Computed values

With HSE06, we obtain for SnGe4O9 in C2 a calculated band-gap energy of 4.67 eV.

With r²SCANh, we obtain for tetragonal BiGa7Mg4N16Sn4 in I-4 a calculated band-gap energy of 0.53 eV.

Calculations on tetragonal GaKTe2 in I-42d with r²SCAN+rVV10 yield a calculated band-gap energy of 1.74 eV.

With HSE06, we obtain for orthorhombic CaGeO3 in Cmcm a calculated band-gap energy of 4.53 eV.

Calculations on SrAg6Ge2 in P4/mmm with r2SCAN yield a calculated band-gap energy of 0.00 eV.

With HSE06, we obtain for orthorhombic CdF4H2 in Fddd a calculated band-gap energy of 7.20 eV.

With HSE06, we obtain for tetragonal Ge5Ir4 in P-4c2 a calculated band-gap energy of 0.43 eV.

With HSE06, we obtain for orthorhombic BOs2Zn2 in Cmcm a calculated band-gap energy of 0.00 eV.

With DD-r²SCANH with spin-orbit coupling, we obtain for orthorhombic AsO4Ta in Pnna a calculated band-gap energy of 4.89 eV.

Calculations on orthorhombic CsMg2O10P3 in Pbcn with HSE06 yield a calculated band-gap energy of 6.85 eV.

With HSE06, we obtain for tetragonal GdMo4Na5O16 in I41/a a calculated band-gap energy of 5.41 eV.

Calculations on rhombohedral PbSn4Te5 in R-3m with HSE06 yield a calculated band-gap energy of 0.36 eV.

Calculations on cubic Mg2Si in Fm-3m with r²SCANh yield a calculated band-gap energy of 0.78 eV. Experimentally, Mg2Si (Fm-3m) has a band gap of 0.77 eV (extrapolated to 0 K).

With HSE06, we obtain for HgBeSe2 in I-42d a calculated band-gap energy of 1.90 eV.

Calculations on cubic GaIn7P8 in F-43m with DD-r²SCANH with spin-orbit coupling yield a calculated band-gap energy of 1.50 eV.

With HSE06, we obtain for rhombohedral F6GaLi3 in R3 a calculated band-gap energy of 9.41 eV.

With r²SCAN+rVV10, we obtain for triclinic AsSe2Te in P1 a calculated band-gap energy of 0.97 eV.

Calculations on Ag8Ga7SbO16 in P1 with r²SCANh yield a calculated band-gap energy of 1.92 eV.

With DD-r²SCANH with spin-orbit coupling, we obtain for monoclinic CdCl16K8Pb3 in C2/m a calculated band-gap energy of 5.58 eV.

With r²SCAN+U, we obtain for monoclinic IrO5V in C2/c a calculated band-gap energy of 0.00 eV.

Calculations on tetragonal In2PSb in P-4m2 with HSE06+D3 yield a calculated band-gap energy of 0.53 eV.

Calculations on monoclinic HgLa2O4 in C2/m with HSE06 yield a calculated band-gap energy of 3.88 eV.

With r²SCANh, we obtain for monoclinic Bi8LaO28Ta4Y3 in P2/m a calculated band-gap energy of 3.42 eV.

Calculations on monoclinic B2CFe2Y2 in C2/m with r2SCAN yield a calculated band-gap energy of 0.00 eV.

With HSE06, we obtain for Hg2InBr in Cmcm a calculated band-gap energy of 0.00 eV.

With DD-RSH-CAM with spin-orbit coupling, we obtain for cubic Cd3MgTe4 in P-43m a calculated band-gap energy of 2.17 eV.

Calculations on trigonal Hf36O in P3m1 (treated as non-magnetic) with r2SCAN yield a calculated band-gap energy of 0.00 eV.

With DD-RSH-CAM, we obtain for Pm15SbSe8O48 in P1 (remark: 4f levels left out) a calculated band-gap energy of 5.29 eV.

With r²SCAN+rVV10, we obtain for triclinic Al11NO15 in P1 a calculated band-gap energy of 5.04 eV.

With GW (G₀W₀@r²SCAN), we obtain for Mg16Ti7SnO32 in C2 (start: r²SCAN) a calculated band-gap energy of 6.25 eV.

Calculations on rhombohedral AlO6Sm3 in R-3 with HSE06 (remark: 4f levels left out) yield a calculated band-gap energy of 5.75 eV.

Calculations on tetragonal H2S3Si2 in P-421c with HSE06 yield a calculated band-gap energy of 4.24 eV.